Crystal & Case & Theory & Calculated band gap [eV] & observed \\
\hline
GaHO$_2$ & two-dimensional crystal & DFT-PBE & 2.7 & - \\
hexagonal close-packed Ru & - & DFT (r2SCAN) & 0.0 & band gap 0 eV (a metal, no gap) \\